Calculated properties

The (301) surface of TiW8 [I4/mmm] was studied in DFT-r2SCAN, where its E_vac − EF equals 4.82 eV.
Within DFT-r2SCAN, Sr2GeO4 [P21/c, no. 14] is found to have a formation enthalpy of -2.75 eV atom⁻¹.
Within HSE06 with spin-orbit coupling where it matters, averaged at 300 K, over all directions, CuInSiSe4 [I-4, no. 82] is found to have an avg. mh* at the HSE06 level of 0.72 mₑ.
BaMgBi2 [I4/mmm, no. 139] was studied in r2SCAN+rVV10, where its smallest principal plasma frequency ħω_p equals 0.24 eV, its median-to-maximum ratio of the plasma frequencies along the three principal axes equals 1, its solar absorptance αs (flat surface) equals 54 % and its daylight transmittance at a film thickness of 10 nm equals 52.7 %.
As measured, Ca2V2O7 (P-1) has a formation enthalpy of -3083 kJ/mol (298 K, Kubaschewski's thermochemical tables). Ca2V2O7 [P-1, no. 2] was studied in r2SCAN+rVV10, where its formation enthalpy equals -3.07 eV atom⁻¹.
Within Boltzmann equation in r2SCAN+U, with As's mass set to 28.1, Cu5O2(AsO4)2 [P-1] (temperature: 300, mass of: As, mass: 28.1) (remark: without scattering by spins) is found to have an average lattice thermal conductivity at 300 K (BTE, r2SCAN+U) with the atomic mass of one element changed of 2.82 W/m·K, a maximum directional κ_lat at T = 300 K from the phonon BTE with r²SCAN+U force constants and an artificial mass for one element of 4.29 W/m·K, a lattice thermal conductivity along the least conductive direction at 300 K (BTE, r2SCAN+U, atomic mass of one element modified) of 1.53 W/m·K, a lattice thermal conductivity anisotropy ratio κ_max/κ_min at 300 K (BTE, r2SCAN+U, one element's mass changed) of 2.79, an average κL without isotope scattering at 300 K (r2SCAN+U BTE, one element's mass changed) of 2.82 W/m·K and a r²SCAN+U phonon BTE thermal conductivity in the a direction at 300 K with a modified mass for one atomic species of 3.64 W/m·K.
Within DFT-r2SCAN, Au3Cd [Pm-3m] is found to have a formation enthalpy of -0.15 eV atom⁻¹.
Within DFT-r2SCAN, TaW2 [Fmmm, no. 69] is found to have a bulk modulus B0 of 278 GPa.